Computed values

When β-lithium gallate is calculated with DFT (r2SCAN), the calculated energy gap is 3.98 eV. When LiGaO2 (Pna21) is measured, the optical gap is 5.6 eV (at an unstated temperature, on a sample made by ion exchange).

We ran DFT (LDA) on Ca3Hg2 in P4/mbm and found that its electronic density of states near the Fermi level (within about 0.2 eV) is 0.819 states/eV per atom.

We ran DFT (PBE) on Hf3Ti2N5 in C2/m (-0.75% biaxial strain in the (100) plane) and found that its calculated energy gap is 0.00 eV.

When AlSb in F-43m is calculated with GW (G0W0 from PBEsol), the calculated energy gap is 1.71 eV. When it is measured, the band gap is 1.58 eV (indirect).

When 3C-gallium phosphide is calculated with DFT (r2SCAN) (remark: without LO-TO splitting), the maximum zone-center phonon frequency (no LO-TO splitting) is 360 1/cm. In the lab, GaP (F-43m) shows a highest zone-centre phonon of 367 cm⁻¹ (zinc blende, Raman spectroscopy).

When Cd2Zn2S3Te in P3m1 is calculated with PBE+D3 (remark: without LO-TO splitting), the maximum zone-center phonon frequency (no LO-TO splitting) is 335 1/cm.

When CaSnZr2Se6 in P4/mmm is calculated with DFT (PBE) (remark: without LO-TO splitting), the maximum zone-center phonon frequency (no LO-TO splitting) is 253 1/cm.

When GdYO2 in R3m (-1% biaxial strain in the (0001) plane) is calculated with MACE-MPA-0 (machine-learned potential), the volume per atom is 19.0 Å³/atom.

When D022 NbAl3 in I4/mmm is calculated with DFT (PBEsol), the softest optical mode frequency at q = 0 (negative if unstable) is 174.2 1/cm.

When ordered WGe0.5Si1.5 in Aem2 is calculated with DFT (r2SCAN), the volume per atom is 13.8 Å³/atom.

We ran CHGNet 0.3.0 (machine-learned potential) on Ti3CrCN3 in Cm (-2% uniaxial strain along [001]) and found that its E(ε) − E(0) is 2.040 meV per atom and its longitudinal stress in uniaxial tension (+) or compression (−) is -3.433 GPa.

We ran SevenNet-0 (machine-learned potential) on Sr2ScTaO6 in P4/mmm and found that its G_H is 82.39 GPa, its polycrystalline Young's modulus (Hill) is 208.8 GPa, its stiffness matrix element C11 is 312.4 GPa, its stiffness matrix element C12 is 78.14 GPa, its stiffness matrix element C13 is 74.68 GPa and its stiffness matrix element C33 is 269.0 GPa.

We ran DFT (LDA) on a free-standing 2D crystal of hafnium disulfide (remark: without LO-TO splitting) and found that its maximum zone-center phonon frequency (no LO-TO splitting) is 329 1/cm.

When ordered CdS0.5Se0.5 in P4/mmm is calculated with DFT (LDA), the mean carrier speed at the Fermi energy is 3.922 10⁵ m/s.

When CrTi4NbN6 in P-3m1 is calculated with LAK (remark: doubtful: it includes the strain energy of another functional's geometry), the E_f is -1.44 eV atom⁻¹.

We ran DFT (PBEsol) on chromium(III) fluoride in R-3c (biaxially strained by +1.2% in the (0001) plane) and found that its volume per atom is 11.8 Å³/atom.

When a free-standing 2D crystal of boron nitride is calculated with hybrid DFT (HSE06), the calculated energy gap is 5.63 eV.

We ran AM05 on Au2BiScO4 in P-3m1 (+0.75% biaxial strain in the (0001) plane) and found that its E(ε) − E(0) is 0.836 meV per atom and its direction-averaged in-plane stress σ_ip (positive for tension) is 0.888 GPa.

We ran r2SCAN+D3(BJ) on InGa4AlP6 in R3 (+2% biaxial strain in the (0001) plane, other dimensions held) and found that its calculated smallest direct gap is 1.460 eV.

We ran PET-OMAD-S (machine-learned potential) on Hg4S2SeTe in R3m and found that its volume per atom is 28.3 Å³/atom.

When RuCo4Si10 in I4/mmm (biaxially strained by +1% in the (001) plane) is calculated with DFT (PBE), the volume per atom is 13.3 Å³/atom.

When Hf3Zr4N7 in Immm is calculated with DFT (LDA), the electronic density of states near the Fermi level (within about 0.4 eV) is 0.317 states/eV per atom.

We ran DFT (PBEsol) on Hf4Ta2CN5 in P-3m1 and found that its electronic density of states near the Fermi level (within about 0.4 eV) is 0.236 states/eV per atom.

We ran DFT (PBEsol) on AgMnO2 in Cmcm and found that its length of lattice vector a is 2.888 Å, its lattice parameter b is 5.467 Å, its c-axis lattice parameter is 12.37 Å, its density is 6.627 g/cm3, its mean nearest-neighbour distance is 1.968 Å and its smallest first-neighbour distance of silver is 2.080 Å.

We ran PET-OMat-S (machine-learned potential) on SnSi3C2Ge2 in Pm and found that its volume per atom is 16.2 Å³/atom.

We ran DFT (PBE) on VWO5 in I4mm (at 6 GPa) and found that its electronic density of states near the Fermi level (within about 0.2 eV) is 0.311 states/eV per atom.

We ran DFT (PBE) on Sc2InGaN4 in P3m1 (keeping the Sc2InAlN4 lattice) and found that its average electron effective mass is 0.21 mₑ.

We ran rev-vdW-DF2 on VSnS2Se2 in P3m1 and found that its volume per atom is 21.8 Å³/atom.

We ran CHGNet 0.3.0 (machine-learned potential) on silver antimonate in R-3 (keeping the NaSbO3 lattice) and found that its stiffness matrix element C11 is 161.5 GPa, its stiffness matrix element C12 is 105.3 GPa, its stiffness matrix element C13 is 78.54 GPa, its stiffness matrix element C33 is 93.66 GPa and its stiffness matrix element C44 is -19.14 GPa.

We ran TPSS on TiVC2 in R-3m (biaxially strained by +2% in the (11-20) plane) and found that its electronic density of states near the Fermi level (within about 0.2 eV) is 0.439 states/eV per atom and its mean carrier speed at the Fermi energy is 3.923 10⁵ m/s.

We ran DFT (PBE) on Zr2NbN3 in C2/m and found that its electronic density of states near the Fermi level (within about 0.4 eV) is 0.383 states/eV per atom and its energy relative to the Immm ordering is -2.337 meV per atom.

We ran EAM (force field) on ZrCuPb2 in P4/nmm (biaxially strained by +3.6% in the (001) plane) (remark: doubtful: it relaxed to a cell whose proportions differ from the given one's by over 8%) and found that its volume per atom is 25.2 Å³/atom.